{"formula": "Ge1 O6 Si2", "sg": "C2, monoclinic", "xc": "PET-OMAD-S (machine-learned potential)", "average volume per atom [Å^3/atom]": 13.1}
{"formula": "MnP-type NiSi", "sg": "Pnma", "xc": "LDA", "average volume per atom [Å^3/atom]": 11.6, "experimental value": "volume = 12.10 Å³/atom (diffraction)"}
{"formula": "Al7Te10", "sg": "R32", "case": "+0.5% biaxial strain in the (10-10) plane", "xc": "PET-OMat-S (machine-learned potential)", "average volume per atom [Å^3/atom]": 34.4}
{"formula": "NbH", "sg": "I4/mmm", "case": "+0.75% biaxial strain in the (001) plane", "xc": "PBEsol", "average volume per atom [Å^3/atom]": 9.9}
{"formula": "Hg1 Se1", "sg": "P3221, trigonal", "xc": "PBE", "remark": "doubtful", "average volume per atom [Å^3/atom]": 29.9, "experimental value": "Hg1 Se1 (F-43m): volume = 28.07 Å³/atom (diffraction)"}
{"formula": "Ba1 Bi1 F1 Zn1", "sg": "P4/nmm, tetragonal", "xc": "PBE", "average volume per atom [Å^3/atom]": 25.8}
{"formula": "GeSi5N8", "sg": "Pm", "case": "+2% biaxial strain in the (001) plane", "xc": "PBEsol", "average volume per atom [Å^3/atom]": 11.0}
{"formula": "HfMoNbN3", "sg": "Imm2", "case": "at 16 GPa", "xc": "PBEsol", "average volume per atom [Å^3/atom]": 10.2}